compound, space group, system, theory, remark, result, experimental value
MnBi2Te4, R-3m, under +3% of biaxial strain in the (0001) plane, rev-vdW-DF2, -, largest spin moment on one atom 4.197 μB, "unstrained MnBi2Te4 (R-3m): ordered moment = 4.04 μB (for Mn, 10 K, neutron powder diffraction)"
TiTaSi4, Amm2, "neutral silicon vacancy (site 1 of 4), 30-atom cell, from the pure elements", r2SCAN+D3(BJ), doubtful: it includes the strain energy of another functional's geometry, defect formation energy -0.5 eV, -
β-titanium(III) chloride, P63/mcm, "neutral titanium interstitial, 24-atom cell, Ti-rich", PBE+D3(BJ), -, defect formation energy 0.3 eV, -
ScInGaAl2N5, Cm, -, AM05, doubtful, hole mass (harmonic mean over directions) 1.742 m_e, -